DFT results

Formula & Space group & System & Method & Result & experiment \\
\hline
CO2 & P42/mnm & at 2 GPa & HSE06+D3 & a 4.089 Å; density 1.894 g/cm3; mean nearest-neighbour distance 1.161 Å; d_min(O–first shell) 1.161 Å; maximum first-shell O–neighbour separation r_max 1.161 Å; (V − V_0)/V_0 -14.88 % & CO2 (dry ice, Pa-3) at ambient pressure: density 1.563 g/cm³ \\
HfZr7 & Immm & -1.2% biaxial strain in the (100) plane & r²SCAN & a 3.156 Å; b 9.801 Å; c 11.72 Å; density 7.483 g/cm3; mean nearest-neighbour distance 2.926 Å; d_min(Zr–first shell) 2.874 Å & - \\
MgCu4P2 & R-3m & - & r²SCAN & a 3.965 Å; c 21.04 Å; density 5.922 g/cm3; mean nearest-neighbour distance 2.387 Å; d_min(Mg–first shell) 2.821 Å; maximum first-shell Mg–neighbour separation r_max 3.017 Å & - \\
NbWCN & Pm & -0.5% (001) biaxial strain & r²SCAN & a 5.403 Å; b 3.156 Å; c 6.001 Å; density 9.826 g/cm3; mean nearest-neighbour distance 1.983 Å; d_min(W–first shell) 1.943 Å & - \\
AuCl3 & P21/c & - & HSE06+D3 & a 6.716 Å; b 11.23 Å; c 6.657 Å; density 4.420 g/cm3; mean nearest-neighbour distance 2.267 Å; cell angle beta (conventional cell) 114.8 ° & a = 6.57, b = 11.04, c = 6.44 Å (X-ray cell quoted from Acta Cryst. 11, on the paper's own axes), density 4.7 g/cm³ (monoclinic, 298 K) \\
Hg5ZnS4TeSe & Pm & at 1 GPa & r²SCAN & a 5.982 Å; b 4.184 Å; c 12.70 Å; density 7.333 g/cm3; mean nearest-neighbour distance 2.521 Å; d_min(Se–first shell) 2.427 Å & - \\
Cu5SnSi & P4/mmm & [110] axis strained uniaxially by -2% & r²SCAN & a 3.960 Å; c 6.177 Å; density 7.969 g/cm3; mean nearest-neighbour distance 2.451 Å; d_min(Cu–first shell) 2.360 Å; maximum first-shell Cu–neighbour separation r_max 3.088 Å & - \\
Y7Ni2TeSe & Imm2 & [001] axis strained uniaxially by -1% & r²SCAN & a 3.871 Å; b 15.40 Å; c 9.415 Å; density 5.598 g/cm3; mean nearest-neighbour distance 2.898 Å; d_min(Se–first shell) 3.015 Å & - \\
MoRu3Ni2 & Amm2 & [100] axis strained uniaxially by -1% & r²SCAN & a 4.200 Å; b 2.687 Å; c 13.70 Å; density 11.09 g/cm3; mean nearest-neighbour distance 2.585 Å; d_min(Mo–first shell) 2.564 Å & - \\
PbFCl-type LaSF & - & -0.5% (001) biaxial strain & PBEsol & a 3.985 Å; c 6.939 Å; density 5.726 g/cm3; mean nearest-neighbour distance 2.672 Å; d_min(La–first shell) 2.554 Å; maximum first-shell La–neighbour separation r_max 2.554 Å & unstrained LaSF (PbFCl type, P4/nmm): a = 4.01 Å (X-ray powder diffraction); unstrained LaSF (tetragonal PbFCl type, P4/nmm): density 5.581 g/cm³ (X-ray density) \\
FeCo3Pt & P21/m & +0.75% (001) biaxial strain & PBEsol & a 5.718 Å; b 3.624 Å; c 5.668 Å; density 12.09 g/cm3; mean nearest-neighbour distance 2.437 Å; d_min(Co–first shell) 2.406 Å & - \\
Cu2TlAlSe4 & Fmm2 & - & r²SCAN & a 8.170 Å; b 8.174 Å; c 11.29 Å; density 5.940 g/cm3; mean nearest-neighbour distance 2.449 Å & - \\